Calculated properties

Task: estimate the r2SCAN, with independent particles result for Ta₄FeGa (No. 123).
Answer: Im(ñ) of the film at 248 nm 2.46 and real part of the film's complex refractive index at 248 nm 2.47

Task: estimate the r2SCAN meta-GGA result for PtAu₇ (No. 225).
Answer: density ρ 19.00 g cm⁻³, energy relative to competing phases 4 meV per atom, cohesion energy 3.70 eV atom⁻¹ and total DOS at the Fermi energy 0.26 per eV per atom

Task: estimate the r2SCANh result for MgZn₄O₅ (No. 156).
Answer: electronic contribution to the dielectric constant 3.63, lowest optical phonon frequency at Γ 36 cm-1 and frequency of the highest optical mode at the Γ point (LO–TO splitting included) 662 cm-1

Task: estimate the r2SCAN meta-GGA result for Sc5O5N (C2/m).
Answer: magnetization M 0.0 μ_B/atom

Task: estimate the r2SCAN meta-GGA result for a (105) slab of Cu₂HgSiS₄ (No. 121).
Answer: specific surface energy 0.5 J/m^2

Task: estimate the HSEsol result for CuHgMn₂O₆ (No. 2).
Answer: E_form -1.2 eV atom⁻¹

Task: estimate the HSE06 hybrid DFT result for CdZnTeSe (No. 160).
Answer: calculated minimum direct band gap 1.65 eV

Task: estimate the r2SCAN meta-GGA result for Zr₂Cd (No. 139).
Answer: intermediate-to-maximum principal plasma frequency ratio 1, fraction of incident solar radiation absorbed by a flat surface 40 %, T_vis (daylight, 10 nm thick film) 23 %, localised surface plasmon Q factor (−ε_1/ε_2) for 350 nm light 0.18, reflectivity at 350 nm 50 % and ΔR between polarizations at 350 nm 24 points

Task: estimate the PBEsol, with HSE06's band energies result for MgMoN2 (P63/mmc).
Answer: share of electron resistivity from LA and TA phonon scattering (nearest 5%) 5 %, τ_m (electrons) 52 fs, electron mobility μ_e along the most favorable axis, from full electron–phonon matrix elements 250 cm²/Vs, thermopower magnitude at an electron density of 10¹⁸ cm⁻³ from the same model 540 uV/K, HSE06 electron DOS effective mass 2.77 m0 and in-plane (basal) mobility of electrons in a uniaxial crystal 250 cm²/Vs

Task: estimate the r2SCAN+rVV10 result for Ti₅Te₄ (No. 87).
Answer: chroma C* 12, lightness in CIE L*a*b* colour space 71, a* (redness/greenness) 0.00, CIE b* 12, minimum plasma energy over polarizations 0.96 eV and intermediate-to-maximum principal plasma frequency ratio 0.67

Task: estimate the r2SCAN meta-GGA result for Co₃Pt₈ (No. 12).
Answer: density ρ 18.25 g cm⁻³, energy relative to competing phases 27 meV per atom, cohesion energy 5.53 eV atom⁻¹ and total DOS at the Fermi energy 0.75 per eV per atom

Q: What does HSE06 hybrid DFT give for ZnGaAsS (R3m)?
A: The E_form is -0.7 eV atom⁻¹.

Task: estimate the HSE06 hybrid DFT result for CsCuSe2 (Pmmm).
Answer: calculated E_g 0.0 eV

Q: What does r2SCAN meta-GGA give for Al₂SbP (No. 122)?
A: The EPC constant λ at a p-type doping level of 0.1 holes/atom (r2SCAN) is 0.68, the r2SCAN logarithmically averaged phonon energy ħω_log at a doping of 0.1 holes per atom is 14.8 meV, the r2SCAN-based critical temperature for superconductivity in anisotropic theory under p-type doping of 0.1 holes per atom is 4.9 K and the r2SCAN-calculated critical temperature for superconductivity at a hole doping level of 0.1 per atom is 4.9 K.

Q: What does r2SCAN meta-GGA give for Mn₂FeAl₃ (No. 12)?
A: The V/N is 14 Å³/atom.

Task: estimate the Boltzmann equation in r2SCAN+rVV10 result for Mg2SeS (R-3m) (temperature: 300).
Answer: average κ_L at 300 K (BTE, r2SCAN) 6.04 W m⁻¹ K⁻¹, worst-direction phonon thermal conductivity k_ph at 300 K (Boltzmann transport, r2SCAN) 6.01 W m⁻¹ K⁻¹, max-to-min anisotropy ratio of the phonon thermal conductivity at 300 K from r²SCAN BTE calculations 1.01, mean relative phonon linewidth at 300 K (BTE, r2SCAN) 2.01 % and r2SCAN BTE coherent share of κ_lat at 300 K 3.29 %

Q: What does r2SCAN meta-GGA give for Ca₂YRuO₆ (No. 7)?
A: The bulk modulus K is 144 GPa.

Task: estimate the DFT (PBEsol) result for Hf3O (R-3c).
Answer: E_form -1.4 eV atom⁻¹

Task: estimate the r2SCAN+rVV10 result for a (101) slab of CaCd₄Te₅ (No. 119).
Answer: specific surface energy 0.4 J/m^2

Q: What does HSE06 hybrid DFT give for Sr2Sc2Sn2O (I4/mmm)?
A: The E_form is -1.5 eV atom⁻¹.

Q: What does HSE06 hybrid DFT give for In₃CrO₆ (No. 148)?
A: The calculated minimum direct band gap is 3.03 eV and the calculated band-gap energy (incl. SOC) is 2.99 eV.

Task: estimate the r2SCAN meta-GGA result for the (115) surface of Sc2GaSn3 (Amm2).
Answer: specific surface energy 0.9 J/m^2

Task: estimate the optB86b-vdW result for Y3Ge2 (P4/mbm).
Answer: E_form -0.9 eV atom⁻¹

Measurements on SrRuO3 (Pnma) find a shear modulus of 60.1 GPa (sound velocities) and a Young's modulus of 161 GPa (sound velocities).
Task: estimate the r2SCAN meta-GGA result for SrRuO₃ (No. 62).
Answer: modulus of rigidity 78 GPa and tensile modulus 205 GPa